Calculated properties

[SCAN+rVV10] La2AgCu3 [Pmm2]: D(E) averaged from about 0.2 eV below to about 0.2 eV above EF = 0.609 states/eV per atom
[HSEsol] monoclinic Au₃Al₂GaSe₆ [C2/m, no. 12] (remark: doubtful: it includes the strain energy of another functional's geometry): mixing enthalpy with respect to R3̄m AuAlSe₂ and R3̄m AuGaSe₂ = 0.637 meV/atom
[rVV10] rhombohedral MoS₂, +2% uniaxial strain along [1-100], other dimensions held (remark: without LO-TO splitting): highest phonon wavenumber at q = 0 (without LO–TO splitting) = 435 cm⁻¹; vs experiment: unstrained MoS2 (P63/mmc): highest zone-centre phonon = 470 cm⁻¹ (300 K, infrared reflectivity)
[BEEF-vdW] MgRhPdGa [F-43m]: theoretical bandgap = 0.00 eV
[DFT-r2SCAN] triclinic Cd₂Zn₄SeS₅ [P1, no. 1], +3% uniaxial strain along [001]: maximum first-shell S–neighbour separation r_max = 2.563 Å, mean lateral strain ε_lat = -0.943 %
[DFT-HSE06] rhombohedral TaZr₃Mo₃Al [R3, no. 146]: D(E) averaged from about 0.2 eV below to about 0.2 eV above EF = 0.735 states/eV per atom
[DFT-PBEsol] TlScS2 [P63/mmc]: volume per atom = 22.1 Å3/atom
[DFT-r2SCAN] trigonal Al₂NP [P3m1, no. 156]: enthalpy of formation = -0.84 eV/atom
[MS0] orthorhombic Mo₂RuAl [Immm, no. 71]: D(E) averaged from about 0.2 eV below to about 0.2 eV above EF = 0.443 states/eV per atom, average Fermi velocity = 5.118 10⁵ m/s
[rSCAN] rhombohedral NaTaN₂ [R3̄m, no. 166]: orientationally averaged effective hole mass (harmonic average) = 0.363 m_e
[DFT (LDA)] cubic MgGa₃O [Pm3̄m, no. 221]: D(E) averaged from about 0.2 eV below to about 0.2 eV above EF = 0.439 states/eV per atom
[r2SCAN+D3(BJ)-ATM] MgY2O4 [Imma] (remark: doubtful): orientationally averaged effective hole mass (harmonic average) = 2.058 m_e
[r2SCAN+SOC] delafossite PdCoO2 [R-3m], -1.6% biaxial strain in the (10-10) plane: volume per atom = 10.0 Å3/atom
[DFT-HSE06] hexagonal Pt₃Pd₃Ge₂Si [P6̄, no. 174] (remark: doubtful: it includes the strain energy of another functional's geometry): enthalpy of formation = -0.75 eV/atom
[DFT-r2SCAN] chalcopyrite AgAlSe2 [I-42d], +2% uniaxial strain along [001]: unit-cell parameter a = 5.955 Å, cell parameter along the c axis = 11.15 Å, mass per unit volume = 4.918 g cm⁻³, nearest-neighbor distance averaged over all atoms = 2.466 Å, shortest Ag–X distance (X in the first shell) = 2.662 Å, maximum first-shell Ag–neighbour separation r_max = 2.662 Å; vs experiment: unstrained AgAlSe2 (I-42d): a = 5.968 Å; unstrained AgAlSe2 (chalcopyrite, I-42d): density = 5.07 g/cm³ (X-ray)
[DFT-HSE06] orthorhombic BaSr₅Si₂O₁₀ [Fmm2, no. 42], -2.4% biaxial strain in the (001) plane: theoretical bandgap = 5.27 eV